Computed values

We ran HSE06+D3 on a sheet of HfPt2S3Se3 (Cm) (2 layers) and found that its cleavage energy Ecl is 0.30 J m-2. When the (100) surface of SrAu2Sn2 (P4/nmm) (7.0 Å film) is calculated with DFT-PBEsol (remark: doubtful), the N(E) within ~0.2 eV of EF is 0.516 states/eV per atom. We ran r2SCAN+rVV10 on Ni7Ge2Si (I4/mmm, #139) (remark: doubtful: it includes the strain energy of another functional's geometry) and found that its formation energy per atom is -0.26 eV atom⁻¹. When Zn at the Cu position (Zn_Cu) (next to 3 Cu and 3 Si) in Ca2Cu4SiGe (P-3m1, #164) (site fraction 1/16) is calculated with DFT-PBEsol, the N(E) within ~0.4 eV of EF is 0.378 states/eV per atom. We ran LDA+SOC on Hf at the Ca position (Hf_Ca) in CaLaAl2Si2 (P-3m1, #164) (site fraction 1/4) and found that its substitution energy is 0.51 eV. When YbH2O2Cl (P21/m, #11) is calculated with DFT-r2SCAN, the lattice constant a is 6.173 angstrom, the unit-cell parameter b is 3.552 angstrom and the c is 6.619 angstrom. Experimentally, it has a = 6.173, b = 3.526, c = 6.541 Å (single crystal, 141 K, single-crystal X-ray diffraction, on the paper's own axes). When As substituting for S (site 2 of 3) in HfSn2S3Se3 (P3m1) (1 in 12) is calculated with rMS-RPBEl (remark: doubtful: the moment doesn't fit the electron count, so bands are partly filled on this k-mesh), the total magnetic moment per cell is 0.778 μB and the maximum local spin moment is 0.161 μB. We ran DFT-r2SCAN on Cd4At7Cl (P1, #1) and found that its electron band mass is 0.25 m_0. We ran DFT-r2SCAN on W substituting for Nb in BiNbO4 (C2/c) (1 in 4) and found that its total magnetic moment per cell is 1 μB. We ran rVV10 on a neutral missing Se atom (V_Se) (site 5 of 8) in SnGe7Se8 (Pm, #6) (32-site supercell, all Δμ = 0 relative to the elemental phases) and found that its formation energy is 1.94 eV. We ran vdW-DF3-opt2 on the Sc2Ni2Si (0 1 0) surface (C2/c, #15) (film thickness 7.5 Å) and found that its N(E) within ~0.2 eV of EF is 0.824 states/eV per atom. When KCrS2 (P-3m1, #164) is calculated with SCAN+rVV10 (remark: doubtful: it includes the strain energy of another functional's geometry), the formation energy per atom is -1.30 eV atom⁻¹.